First-principles data

r2SCAN run on Al24Ga7NiN32 (space group Cm) finished: volume = 11 Å³ per atom
r2SCAN run on ordered ZnTe0.75S0.25 (space group P-43m) finished: volume = 26 Å³ per atom
r²SCAN+rVV10 run on PtTe5 (space group P-3m1) finished: volume = 29 Å³ per atom
r2SCAN run on Cu63Re (space group Fm-3m) finished: volume = 12 Å³ per atom
r2SCAN run on LiSrGaN2 (space group P21/c) finished: volume = 13 Å³ per atom [measured: LiSrGaN2 (C2/m): volume = 13.00 Å³/atom (diffraction)]
r2SCAN run on CaSrGe (space group P4/nmm) finished: volume = 34 Å³ per atom [measured: CaSrGe (Pnma): volume = 30.77 Å³/atom (diffraction)]
r2SCAN run on BeZn3S4 (space group R3m) finished: volume = 18 Å³ per atom
r²SCAN+rVV10 run on IrNbTe4 (space group P2/m) finished: volume = 27 Å³ per atom
r²SCAN+rVV10 run on Cu2SiTe2Se (space group Imm2) finished: volume = 24 Å³ per atom
r2SCAN run on Pd2Cu3 (space group P4/mmm) finished: volume = 13 Å³ per atom
r2SCAN run on Co5Sc2B4 (space group Pbam) finished: volume = 10 Å³ per atom
r2SCAN run on ZrRh2Cu (space group P4/mmm) finished: volume = 15 Å³ per atom
r2SCAN run on Pt5ZrSi (space group P4/mmm) finished: volume = 16 Å³ per atom
r²SCAN+rVV10 run on hcp Gd (space group P63/mmc) finished: volume = 33 Å³ per atom [measured: volume = 33.10 Å³/atom (diffraction)]
PBEsol run on Sn5Ti5O14 (space group P1) finished: volume = 14 Å³ per atom
r²SCAN+rVV10 run on monoclinic CrBiO3 finished: volume = 12 Å³ per atom [measured: volume = 11.77 Å³/atom (50 K, diffraction)]
r2SCAN run on Ag7Cu(P2O7)4 (space group C2) finished: volume = 12 Å³ per atom
r2SCAN run on thortveitite-type In2Ge2O7 (space group C2/m) finished: volume = 13 Å³ per atom [measured: volume = 12.54 Å³/atom (diffraction)]
PBEsol run on ZnNi2Tb2 (space group Immm) finished: volume = 18 Å³ per atom
r2SCAN run on In2ZnGeN4 (space group I-42m) finished: volume = 13 Å³ per atom
r2SCAN run on ScNi3Si2 (space group C2/m) finished: volume = 13 Å³ per atom
r2SCAN run on Ti4In2ON (space group P-3m1) finished: volume = 14 Å³ per atom
r2SCAN run on Nb2Ba2O7 (space group C2/m) finished: volume = 20 Å³ per atom
r²SCAN+U+rVV10 run on Mn2GeI6 (space group P-31m) finished: volume = 35 Å³ per atom